PET-OMAD-S (machine-learned potential) gives MoP (space group Pnma) a compression modulus of 202 GPa. When MoP (WC-type hexagonal, P-6m2) is measured, the bulk modulus is 213 GPa (powder, 300 K, high-pressure synchrotron XRD).
BEEF-vdW gives Hf₂GaN (space group R3̄m) a formation energy of -1.03 eV atom⁻¹.
HSE06 gives MoNiCu (space group I4mm) a formation energy of 0.20 eV atom⁻¹.
PET-OMat-S (machine-learned potential) predicts that Pd3CoAg2 (space group P4/mmm) has a V/N of 15.4 Å³/atom.
HSE06 gives RuAgZn2 (space group P4/mmm) a wavenumber of the lowest-lying optical phonon at the Brillouin zone centre (negative if imaginary) of 107.1 cm⁻¹.
PET-OMAD-S (machine-learned potential) predicts that HfTaC₂ (space group Pmmn) (remark: without LO-TO splitting) has a top zone-centre optical mode of 661 cm⁻¹.
BEEF-vdW predicts that HfCo₂Au (space group P4/mmm) has a magnetic moment of 0.22 μB/atom.
PET-OMAD-S (machine-learned potential) predicts that BaSr3Ga4Si4 (space group P-6m2) has a θ_D^el of 334.6 K.
WC predicts that MoN2 (space group P63/mmc) has a calculated E_g^dir of 1.287 eV.
MACE-MPA-0 (machine-learned potential) gives Cd₂SnSiAs₄ (space group I4̄2m) (uniaxial strain ε = +1.2% along [100]) a V/N of 27.2 Å³/atom.
SCAN predicts that BaAg₂SiSe₄ (space group I4̄2m) (remark: doubtful: it includes the strain energy of another functional's geometry) has a formation energy of -0.88 eV atom⁻¹.
r²SCAN gives VWGe4 (space group C2/m) a W-site bond length averaged over the 10 nearest neighbours of 2.710 Å.
GGA-PBEsol gives Ti2Zn (space group P-62m) (remark: without LO-TO splitting) a top zone-centre optical mode of 321 cm⁻¹.
r²SCAN predicts that CsRbLiSb (space group P2₁/m) has a calculated density of 3.478 g/cm³, a nearest-neighbor distance averaged over all atoms of 3.242 Å, an a of 6.823 Å, a b of 6.571 Å, a c-axis lattice parameter of 7.646 Å and a β (conventional cell) of 104.8 °.
HISS predicts that Nb2AlSb3 (space group P-4m2) has a mean density of states in a window of roughly ±0.2 eV centred on E_F of 0.177 states/eV per atom.
GGA-PBEsol predicts that FrKCl₂ (space group R3̄m) has a static k value of 6.1.
TM predicts that Nb₂VZn (space group P4/mmm) (remark: doubtful: it includes the strain energy of another functional's geometry) has a formation energy of -0.02 eV atom⁻¹.
PET-OMat-S (machine-learned potential) predicts that Ca₂PdNiZn (space group Imm2) has a compression modulus of 59 GPa.
GGA-PBEsol predicts that BaSrTe₂ (space group R3m) has a static k value of 11.6.
r2SCAN+D3(BJ) gives 1T-SnS₂ (uniaxial strain ε = -1% along [11̄00]) an a of 3.633 Å, a c-axis lattice parameter of 5.963 Å, a calculated density of 4.426 g/cm³, a nearest-neighbor distance averaged over all atoms of 2.555 Å, a minimum distance from S to its nearest neighbors of 2.555 Å and a maximum first-shell bond length around sulfur of 2.570 Å. As measured, unstrained SnS2 (P-3m1) has a density of 4.5 g/cm³ (288 to 298 K). As measured, unstrained SnS2 (hP3, P-3m1) has a = 3.64 Å.
WC gives Zr3Sn (space group Pm-3m) a mean density of states in a window of roughly ±0.4 eV centred on E_F of 1.257 states/eV per atom.
optB88-vdW gives AgInRuH₆ (space group P312) a V/N of 10.3 Å³/atom.
PET-OMAD-S (machine-learned potential) gives A-La₂O₃ (remark: doubtful: it relaxed to a cell whose proportions differ from the given one's by over 8%) a compression modulus of 148 GPa. When it is measured, the bulk modulus is 102 GPa (powder, high-pressure X-ray diffraction).
GGA-PBEsol predicts that 9R-BaRuO3 (space group R-3m) (+5.4% shear strain between [1-100] and [11-20]) (remark: without LO-TO splitting) has a top zone-centre optical mode of 715 cm⁻¹. Experiment gives unstrained BaRuO3 (9-layer polytype, R-3m) a highest zone-centre phonon of 625 cm⁻¹ (single crystal, 300 K, Raman scattering).